Computed values

Q: What does PBE give for CaMgO2 (calcium magnesium oxide) (P4/mmm)?
A: The volume is 12.1 Å³ per atom.

Task: estimate the PBEsol result for neutral Ru_Pt in Ru2Pt (Immm) (27-atom cell, Ru-rich growth conditions).
Answer: defect formation energy 0.26 eV

Task: estimate the r2SCAN result for the PdNiGeSi(100) surface (Pmn21) (6.9 Å slab).
Answer: density of states within about 0.2 eV of the Fermi level 0.411 states/eV per atom

Q: What does HSE03 give for a two-dimensional crystal of ordered In0.5Ga0.5Se (Cm) (2-layer)?
A: The ionization potential is 5.90 eV.

Q: What does PBE give for the β-NiMn(110) surface (10.1 Å slab)?
A: The net moment is 2.15 μB per atom.

Task: estimate the PBEsol result for thortveitite-type yttrium disilicate.
Answer: lattice constant a 6.855 Å, lattice constant b 8.965 Å, lattice constant c 4.736 Å, density 4.034 g/cm³, mean distance to the nearest neighbour 1.744 Å and β of the conventional cell 101.8 °
When Y2Si2O7 (C2/m) is measured, a = 6.9, b = 8.98, c = 4.72 Å (on the paper's own axes) and the density is 4.05 g/cm³ (keiviite, monoclinic, thortveitite group).

Task: estimate the PBEsol result for the Ag4Te3(10-11) surface (R-3m) (3.6 Å slab).
Answer: mean distance to the nearest neighbour 2.629 Å, distance between the film's outermost nuclei 3.506 Å and shortest distance between two atoms 2.604 Å

Task: estimate the HSE06@PBE result for ordered Al0.5In0.5N (P4/mmm).
Answer: calculated band gap 2.41 eV
In experiments on Al0.5In0.5N (alloy, wurtzite, P63mc), the optical gap is 2.56 eV (film, sputtered on sapphire, degenerate n-type 10^20-10^21 cm-3, Burstein-Moss shifted).

Q: What does PBE give for the (010) surface of CrZn2Te3 (Imm2) (6.6 Å film)?
A: The net moment is 0.67 μB per atom.

Task: estimate the PET-OMat-S (machine-learned potential) result for CoNi2Cu2 (I4/mmm).
Answer: energy of formation 0.09 eV per atom

Task: estimate the PBE result for Ni3Te2 (P21/m).
Answer: lattice constant a 6.125 Å, lattice constant b 3.820 Å, lattice constant c 7.577 Å, density 8.082 g/cm³, mean distance to the nearest neighbour 2.547 Å and β of the conventional cell 91.43 °
In experiments on it, a = 7.538, b = 3.793, c = 6.088 Å (database entry of the structure in J. Alloys Compd. 376, on the paper's own axes).

Task: estimate the PW91 result for the tetragonal tungsten disilicide(001) surface (3.9 Å slab).
Answer: work function 4.53 eV
Experiment gives WSi2 (I4/mmm) a work function of 4.62 eV.

Q: What does PBE give for a (001) film of Ni3In2Sb2 (about 10 Å thick (on the ordered crystal's own axes), with Pd for the outermost Ni)?
A: The work function is 4.48 eV.

Q: What does revPBE+D3(BJ) give for neutral Sb_Se (3-fold site) in a sheet of Sb2Se3 (antimony selenide) (simulation box of 35 atoms) (remark: doubtful)?
A: The work function is 5.06 eV.

Q: What does r2SCAN give for S_As in ordered GaAs0.5Sb0.5 (P3m1) (11.1% S doping)?
A: The lattice constant a is 4.184 Å, the lattice constant c is 6.835 Å, the mean distance from the doped site to its 4 nearest neighbours is 2.532 Å and the change in volume per atom is 0.391 %.

Q: What does PBE+D3 give for neutral Cu_i in beta-gallium selenide (32-atom cell, Ga-rich growth conditions) (remark: doubtful: it includes the strain energy of another functional's geometry)?
A: The defect formation energy is 2.14 eV.

Task: estimate the PBEsol result for the (110) surface of LiBi (P4/mmm) (9.4 Å film).
Answer: work function 3.78 eV

Q: What does MS2 give for In4Sb3N (P-43m) (remark: doubtful)?
A: The density of states within about 0.4 eV of the Fermi level is 0.350 states/eV per atom.

Task: estimate the PBE result for PbSnO2 (I-4m2).
Answer: calculated widest gap near the Fermi level 0.500 eV and calculated gap between filled and empty levels 0.500 eV

Task: estimate the r2SCAN result for TiAlGa2O6 (R3) (remark: doubtful: it includes the strain energy of another functional's geometry).
Answer: energy of formation -2.61 eV per atom

Task: estimate the PBE+D3(BJ) result for a two-dimensional crystal of MoReS2Se2 (Cm) (1-layer slab).
Answer: cleavage energy 0.60 J/m²

Q: What does PBE give for Cu2O (cuprous oxide) (Cmme) (biaxially strained by +2.4% in the (110) plane) (remark: doubtful)?
A: The lattice constant a is 5.840 Å.

Q: What does PBEsol give for neutral O_i in monoclinic zirconia (24-atom cell, Zr-rich growth conditions)?
A: The defect formation energy is 6.57 eV.

Task: estimate the r2SCAN result for InGaAl4As6 (C222) (remark: doubtful: it includes the strain energy of another functional's geometry).
Answer: energy of mixing from GaAl2As3 and InAl2As3 in the I-4m2 structure 1.136 meV/atom

Task: estimate the HSE06 result for the ordered Cd0.5Zn0.5Te(110) surface (I-42d) (8.9 Å slab).
Answer: calculated band gap 2.48 eV

Q: What does LDA give for the ε-AuSn2(100) surface (3.5 Å slab)?
A: The work function is 4.54 eV.

Task: estimate the PBEsol result for ZrMoN2 (P-6m2).
Answer: energy of formation -1.04 eV per atom

Task: estimate the PBEsol result for a thin (001)-oriented layer of ZnSnO3 (zinc metastannate) (ca. 12 Å thick).
Answer: lattice constant a 3.234 Å, lattice constant b 12.85 Å, mean distance to the nearest neighbour 1.945 Å and height between the outermost atoms 10.57 Å

Q: What does PBEsol give for Ta2NbCo3Ge2Si (Amm2)?
A: The mean distance from Ta to its 15 nearest neighbours is 2.873 Å.

Q: What does LDA give for Hf4TiSnSi2O16 (P-4m2)?
A: The density is 7.271 g/cm³, the mean distance to the nearest neighbour is 1.797 Å, the lattice constant a is 6.616 Å, the lattice constant c is 6.222 Å, the mean distance from Sn to its 4 nearest neighbours is 1.896 Å and the mean distance from Ti to its 4 nearest neighbours is 1.783 Å.

Task: estimate the HSE06@PBE result for the Ga2AlSb3(11-20) surface (P3m1) (4.4 Å slab).
Answer: ionization potential 5.24 eV

Task: estimate the AM05 result for the MoCoNiCu(100) surface (I-4m2) (3.6 Å slab) (remark: doubtful).
Answer: density of states within about 0.2 eV of the Fermi level 0.724 states/eV per atom